Simulation summary

When wurtz-stannite copper zinc silicon sulfide is calculated with optB88-vdW, the enthalpy of formation is -0.61 eV/atom.
We ran HSE06+D3 on MgCu2-type ZrFe$_{2}$ and found that its lattice parameter a is 7.120 Å. In experiments on ZrFe2 (Fd-3m), a = 7.073 Å (C15, 298 K).
We ran HSE06 hybrid DFT on tetragonal spinel lithium zinc niobate in P4$_{3}$22 and found that its calculated band gap is 4.64 eV.
We ran BEEF-vdW on NdPt2 in Fd-3m and found that its lattice parameter a is 7.852 Å. As measured, NdPt2 (Fd-3m) has a = 7.694 Å (C15 Cu2Mg type).
When Pb$_{5}$S$_{2}$I$_{6}$ in C2/m is calculated with PBE0, the calculated minimum direct band gap is 3.21 eV. In experiments on it, the optical gap is 2.0 eV (approximate value, reflection spectra).
When chalcopyrite copper aluminum diselenide is calculated with r²SCAN+rVV10, the E$_{coh}$ is 4.06 eV/atom.
When monoclinic gallium(III) sulfide is calculated with r²SCAN-L, the calculated band gap is 2.04 eV. Measurements on it find a band gap of 2.8 eV.
When Na$_{2}$In$_{2}$GeSe$_{6}$ in Cc (based on the r²SCAN-rVV10 crystal structure) is calculated with HISS, the calculated minimum direct band gap is 2.74 eV. Measurements on it find a band gap of 2.47 eV (powder, UV-vis-NIR diffuse reflectance).
When α-dicobalt silicide is calculated with r2SCAN meta-GGA, the lattice parameter a is 4.850 Å, the unit-cell parameter b is 3.703 Å and the unit cell dimension c is 6.961 Å. In experiments on it, a = 4.906, b = 3.729, c = 7.09 Å (powder, Guinier X-ray diffraction, on the paper's own axes).
We ran vdW-DF2 on RbCuZrSe$_{3}$ in Cmcm and found that its enthalpy of formation is -1.16 eV/atom.
We ran r²SCAN+rVV10 on rhombohedral vanadium sesquioxide and found that its atomic volume is 9.8 Å³ per atom. Experiment gives it a volume of 9.86 Å³/atom (diffraction).
We ran HSE06 hybrid DFT on MnB4 in P21/c (remark: in its own antiferromagnetic order) and found that its magnetic moment is 0.00 Bohr magnetons per atom.
When zircon-type cerium vanadate is calculated with revPBE, the spin moment per Ce atom is 0.80 μ_B.
We ran HSE06 hybrid DFT on Cd$_{12}$Ge$_{17}$B$_{8}$O$_{58}$ in P$\bar{4}$ and found that its atomic volume is 11.1 Å³ per atom. Experimentally, it has a volume of 11.02 Å³/atom (293 K, diffraction).
We ran DFT (PBE) on CsTbCdSe$_{3}$ in Cmcm and found that its enthalpy of formation is -1.38 eV/atom.
When Ta$_{4}$AlC$_{3}$ MAX phase is calculated with vdW-DF3-opt2, the lattice parameter a is 3.087 Å and the unit cell dimension c is 24.615 Å. In experiments on Ta4AlC3 (P63/mmc), a = 3.112, c = 24.111 Å (293 K, diffraction).